We ran r²SCAN on the (31-1) CrTi3Te6 surface (C2/m) and found that its surface energy σ is 0.4 J m-2.
We ran r²SCAN on NaMn2Cl6 (C2/m) and found that its density ρ is 2.70 g/cc, its E_compound − E_competing phases is 2 meV atom⁻¹ and its cohesive energy of the solid is 3.31 eV per atom.
When Fe5Ni2 (I4/mmm) is calculated with r²SCAN, the ΔH_f is 0.0 eV per atom.
When PTeS3 (P21/m) is calculated with r2SCAN+rVV10, the K_0 is 24 GPa.
We ran r2SCAN+rVV10 on Zr3IrN (Cmcm) and found that its width of the spectral range with hyperbolic behavior is 0.00 eV, its C* is 7, its CIE L* is 77, its a* is 0.00, its CIELAB b* is 7 and its minimum ħω_p over polarizations is 2.88 eV.
When the (10-12) T2-MgAl2C2 surface is calculated with r2SCAN+rVV10, the surface energy σ is 1.9 J m-2.
When LuMn6AlGe5 (P6mm) is calculated with r²SCAN, the atomic volume is 15 Å³/atom.
We ran HSE on magnesium zirconate (R-3) and found that its electronic dielectric constant is 3.68, its lowest zone-centre optical mode frequency is 176 cm-1 and its highest optical phonon frequency for q → 0 including the nonanalytic term is 746 cm-1.
We ran HSE06, with r2SCAN's spin-orbit correction and a shift set by hand on Tl2BeSnTe4 (I-42m) (wavelength: 530, thickness: 500, diameter: 5, bias: 0, gap: HSE06, bands: semilocal, shift: 0.33) (remark: with an input set by hand) and found that its calculated band gap energy E_g of the photodiode material is 1.10 eV.
We ran r2SCAN+rVV10 on chalcopyrite MgSiP2 (I-42d) and found that its calculated Kane energy at the minimum direct band gap is 0.00 eV.
We ran r²SCAN on Ho5PS4 (I4/m) and found that its ΔH_f is -2.2 eV per atom.
We ran HSEsol on GaCrO3 (C2/m) and found that its maximum on-site magnetic moment is 2.43 Bohr magnetons, its saturation magnetic polarisation J_s is 0.00 T and its energetic preference for ferromagnetism over the lowest-lying alternative ordering is -5 meV per magnetic atom.
When Bi3Se4 (R-3m) is measured, the volume is 29.67 Å³/atom (diffraction). We ran optB88-vdW on Bi3Se4 (R-3m) and found that its atomic volume is 30 Å³/atom.
When K2Zn6O7 (Pnnm) is calculated with HSE, the calculated bandgap is 2.5 eV.
We ran r²SCAN on LaAsP4 (P21/m) and found that its max. principal κ_L (300 K, BTE, r2SCAN) is 5.55 W/(m K).
When PtIn6Ge2O9 (Fm-3m) is calculated with Kwant, on bands from HSE06 with spin-orbit coupling (remark: or less, for an indirect gap, without phonons), the forward peak current density of the tunnel junction is -6 log₁₀ of A/cm².
When the (113) surface of MgCdS2 (P-4m2) is calculated with r²SCAN, the surface energy σ is 0.7 J m-2.
When GdRuO4 (C2/c) is calculated with r²SCAN, the calculated bandgap is 0.9 eV.
When MgHgTe2 (I-42d) (temperature: 600, bands: hse06, carriers: electrons, doping: 19) is calculated with AMSET without the carriers' screening of phonons (r2SCAN's bands fitted to HSE06's, with spin-orbit coupling), the AMSET-calculated electron mobility μ_e at 600 K is 103 cm2/V·s, the AMSET-calculated n-type mobility at 600 K along the axis with the second-highest mobility is 103 cm2/V·s, the Fröhlich scattering fraction for electrons in the impurity-free crystal at 600 K is 97 %, the Fröhlich scattering rate for electrons in the pristine material at 600 K is 112.2 per ps, the μ_e (n = 10¹⁹ cm⁻³, 600 K, AMSET) is 84 cm2/V·s and the σ (AMSET, n_e = 10¹⁹ cm⁻³, T = 600 K) is 135 S/cm.
We ran Meep, on r2SCAN on YTaC2 (R-3m) and found that its wire-grid PER at 365 nm is 18.1 dB and its optical transmission through the wire-grid polarizer (WGP) at 365 nm is 66 %.
We ran r2SCAN, for the best-conducting or the mean polarisation on La2Al3Sn (Pmm2) (remark: above a zero of ε1 at 0.68 eV that is too damped to count) and found that its first plasmon energy E_p (best-conducting or mean polarisation) is 12.80 eV.
When YScS3 (Pnma) is calculated with r²SCAN, the electron density-of-states effective mass is 2.41 m_0, the valence-band DOS effective mass is 0.86 m_0, the minimum energy separation to the next conduction band for states near the CBM is 0.00 eV, the m*_e along the lightest axis is 0.93 m_0, the heaviest principal electron mass is 2.36 m_0 and the magnitude of the exchange splitting of the conduction band edge is 0.00 eV.
When Rb2Zn3SiP4 (Ibam) is calculated with r2SCAN+rVV10, the atomic volume is 22 Å³/atom.
We ran r²SCAN on the (103) surface of LaCo2Ge2 (I4/mmm) and found that its work function is 3.9 eV.
When K2Hf2S5 (C2/m) is calculated with r2SCAN+rVV10, the density ρ is 4.41 g/cc, the E_compound − E_competing phases is 9 meV atom⁻¹ and the cohesive energy of the solid is 5.17 eV per atom.
When Gd2Ni2O5 (P4/mmm) is calculated with HSE, the calculated bandgap is 1.7 eV.
When Hf3SiO8 (I-42m) is calculated with HSE, the calculated minimum direct band gap is 6.60 eV and the calculated fundamental gap including spin–orbit effects is 6.33 eV.
When Cd5OS4 (I-4) is calculated with r²SCAN, the electronic dielectric constant is 5.71.
When the (10-12) NbSn surface (P63/mmc) is calculated with r²SCAN (remark: perhaps lowered by a distortion), the surface energy σ is 0.1 J m-2.
We ran r2SCAN with the coupling to phonons on Cu5Zn2Ge (I4/mmm) and found that its electronic specific heat coefficient γ calculated with r2SCAN is 6.15 mJ/(mol K²).
When monoclinic double perovskite Sr2ScNbO6 is calculated with r²SCAN, the ΔH_f is -3.4 eV per atom.
When Si (Cmcm) is measured, the smallest direct gap is 1.51 eV (single crystal, optical absorption). When open-framework silicon (Si24) is calculated with HSE, the calculated minimum direct band gap is 1.09 eV.